{"formula": "TiSnS4", "sg": "Pnc2", "case": "In substituting for Sn, 1 in 4", "xc": "GAM", "electronic DOS in a window of about ±0.4 eV centered on the Fermi energy [states/eV per atom]": 0.398}
{"formula": "Au3CuIn2Sn6", "sg": "P-3m1", "xc": "r2SCAN+D3(BJ)", "electronic DOS in a window of about ±0.4 eV centered on the Fermi energy [states/eV per atom]": 0.383}
{"formula": "Sc4RuRh2Sn", "sg": "R-3m", "case": "In substituting for Sn, 1 in 4", "xc": "BEEF-vdW", "electronic DOS in a window of about ±0.4 eV centered on the Fermi energy [states/eV per atom]": 0.541}
{"formula": "MgIr4Zn2Ga", "sg": "P4/mmm", "case": "neutral antisite gallium on the zinc sublattice (GaZn) (site 2 of 2), 32-atom simulation cell", "xc": "r2SCAN meta-GGA", "electronic DOS in a window of about ±0.4 eV centered on the Fermi energy [states/eV per atom]": 0.436}
{"formula": "L12 FePt3", "sg": "Pm-3m", "case": "Sc substituting for Pt, 1 in 24", "xc": "DFT (PBEsol)", "remark": "not the ground state", "electronic DOS in a window of about ±0.4 eV centered on the Fermi energy [states/eV per atom]": 1.021, "spin polarisation of the electronic states near the Fermi level [%]": -43.12, "largest local magnetic moment (spin contribution) [μB]": 3.227}
{"formula": "V3W4C2N5", "sg": "P3m1", "case": "silicon atom occupying a carbon lattice site (Si(C)) (site 1 of 2), doped with 25% silicon", "xc": "r2SCAN+SOC", "electronic DOS in a window of about ±0.4 eV centered on the Fermi energy [states/eV per atom]": 0.353}
{"formula": "CaPtP", "sg": "P-3m1", "case": "neutral Pt vacancy, 54-atom cell", "xc": "TM", "remark": "doubtful", "electronic DOS in a window of about ±0.4 eV centered on the Fermi energy [states/eV per atom]": 0.498}
{"formula": "Ta2PdS6", "sg": "C2/m", "xc": "HSE06+D3(BJ)", "electronic DOS in a window of about ±0.4 eV centered on the Fermi energy [states/eV per atom]": 0.048}
{"formula": "AuSbTe2", "sg": "Cmmm", "case": "neutral antisite tellurium on the antimony sublattice (TeSb), 32-atom simulation cell", "xc": "AM05", "electronic DOS in a window of about ±0.4 eV centered on the Fermi energy [states/eV per atom]": 0.492}
{"formula": "ZrNbAlC", "sg": "P-6m2", "xc": "mBEEF", "electronic DOS in a window of about ±0.4 eV centered on the Fermi energy [states/eV per atom]": 0.353}
{"formula": "Co6Pd", "sg": "P-3m1", "case": "platinum atom occupying a cobalt lattice site (PtCo) (site 2 of 6), doped with 8.33% platinum", "xc": "DFT (PBEsol)", "electronic DOS in a window of about ±0.4 eV centered on the Fermi energy [states/eV per atom]": 1.014, "spin polarisation of the electronic states near the Fermi level [%]": -53.95, "net magnetic moment of the simulation cell (spin only) [μB]": 18.93, "largest local magnetic moment (spin contribution) [μB]": 1.918}
{"formula": "Sc5BiSe4", "sg": "Immm", "case": "neutral selenium-site vacancy (VSe) (site 2 of 2), 30-atom simulation cell", "xc": "SOGGA11", "electronic DOS in a window of about ±0.4 eV centered on the Fermi energy [states/eV per atom]": 0.600}
{"formula": "Nb2VIr5", "sg": "Amm2", "xc": "DFT-LDA", "electronic DOS in a window of about ±0.4 eV centered on the Fermi energy [states/eV per atom]": 0.795, "largest local magnetic moment (spin contribution) [μB]": 0.001}
{"formula": "ZrTa2", "sg": "P63/mmc", "case": "tungsten atom occupying a tantalum lattice site (WTa) (6-fold site), on 1 of 24 sublattice sites", "xc": "TM", "electronic DOS in a window of about ±0.4 eV centered on the Fermi energy [states/eV per atom]": 1.440}
{"formula": "V3Te", "sg": "Pm-3n", "case": "iodine atom occupying a tellurium lattice site (I(Te)), on 1 of 8 sublattice sites", "xc": "MS-B86bl", "electronic DOS in a window of about ±0.4 eV centered on the Fermi energy [states/eV per atom]": 0.644}
{"formula": "Pt2Ge", "sg": "P31m", "case": "gold atom occupying a platinum lattice site (AuPt) (11-fold site), on 1 of 18 sublattice sites", "xc": "HSE06 hybrid DFT", "electronic DOS in a window of about ±0.4 eV centered on the Fermi energy [states/eV per atom]": 0.124}
{"formula": "Zr3TiSb2As2", "sg": "P3m1", "case": "neutral antisite antimony on the titanium sublattice (SbTi), 32-atom simulation cell", "xc": "r2SCAN meta-GGA", "electronic DOS in a window of about ±0.4 eV centered on the Fermi energy [states/eV per atom]": 0.395}
{"formula": "In4AlN2As3", "sg": "Cm", "case": "silicon atom occupying an indium lattice site (SiIn) (next to 4 As), on 1 of 12 sublattice sites", "xc": "HSE06 hybrid DFT", "electronic DOS in a window of about ±0.4 eV centered on the Fermi energy [states/eV per atom]": 0.069}
{"formula": "InAlAs2", "sg": "Amm2", "xc": "r2SCAN meta-GGA", "electronic DOS in a window of about ±0.4 eV centered on the Fermi energy [states/eV per atom]": 0.312}
{"formula": "phi-AgIn2", "xc": "HISS", "electronic DOS in a window of about ±0.4 eV centered on the Fermi energy [states/eV per atom]": 0.340}
{"formula": "L12 CrPt3", "sg": "Pm-3m", "xc": "DFT (PBEsol)", "electronic DOS in a window of about ±0.4 eV centered on the Fermi energy [states/eV per atom]": 1.072, "spin polarisation of the electronic states near the Fermi level [%]": 61.57, "largest local magnetic moment (spin contribution) [μB]": 2.702, "expt.": "ordered moment = 2.88 μB (for Cr, polarized neutron diffraction)"}
{"formula": "Ir2ZnGa", "sg": "Cmmm", "xc": "HSE06 hybrid DFT", "electronic DOS in a window of about ±0.4 eV centered on the Fermi energy [states/eV per atom]": 0.182}
{"formula": "TiVWMn", "sg": "F-43m", "case": "chromium atom occupying a manganese lattice site (Cr(Mn)), on 1 of 8 sublattice sites", "xc": "HSE06 hybrid DFT", "electronic DOS in a window of about ±0.4 eV centered on the Fermi energy [states/eV per atom]": 0.939}
{"formula": "low-temperature orthorhombic La2CuO4", "case": "indium atom occupying a copper lattice site (InCu), on 1 of 4 sublattice sites", "xc": "r2SCAN meta-GGA", "electronic DOS in a window of about ±0.4 eV centered on the Fermi energy [states/eV per atom]": 0.089}
{"formula": "TiMoCN", "sg": "P3", "case": "neutral C vacancy, 36-atom cell", "xc": "HSE03", "electronic DOS in a window of about ±0.4 eV centered on the Fermi energy [states/eV per atom]": 0.310}
{"formula": "δ-Pd2Al3", "case": "copper atom occupying a palladium lattice site (CuPd), on 1 of 18 sublattice sites", "xc": "rVV10", "electronic DOS in a window of about ±0.4 eV centered on the Fermi energy [states/eV per atom]": 0.238}
{"formula": "WAl12", "sg": "Im-3", "case": "Zn substituting for Al, 1 in 24", "xc": "DFT (PBEsol)", "electronic DOS in a window of about ±0.4 eV centered on the Fermi energy [states/eV per atom]": 0.386}
{"formula": "La5InTe4", "sg": "I4/m", "xc": "r2SCAN meta-GGA", "electronic DOS in a window of about ±0.4 eV centered on the Fermi energy [states/eV per atom]": 0.487}
{"formula": "Ta2Ir6B", "sg": "Fm-3m", "case": "niobium atom occupying a tantalum lattice site (NbTa), on 1 of 8 sublattice sites", "xc": "HSE06 hybrid DFT", "electronic DOS in a window of about ±0.4 eV centered on the Fermi energy [states/eV per atom]": 0.376}
{"formula": "C15 NbCo2", "sg": "Fd-3m", "case": "hafnium atom occupying a niobium lattice site (HfNb), on 1 of 8 sublattice sites", "xc": "MS-B86bl", "remark": "doubtful: the cells may be in different spin or electronic states, so their differences needn't come from the stated change", "electronic DOS in a window of about ±0.4 eV centered on the Fermi energy [states/eV per atom]": 1.056, "net magnetic moment of the simulation cell (spin only) [μB]": 22.58}
{"formula": "Ta4Mo3", "sg": "R3m", "case": "niobium atom occupying a molybdenum lattice site (NbMo) (next to 1 Mo and 7 Ta), on 1 of 12 sublattice sites", "xc": "BLYP", "electronic DOS in a window of about ±0.4 eV centered on the Fermi energy [states/eV per atom]": 0.846}
{"formula": "AgZnBi", "sg": "C2/m", "xc": "r2SCAN meta-GGA", "electronic DOS in a window of about ±0.4 eV centered on the Fermi energy [states/eV per atom]": 0.237}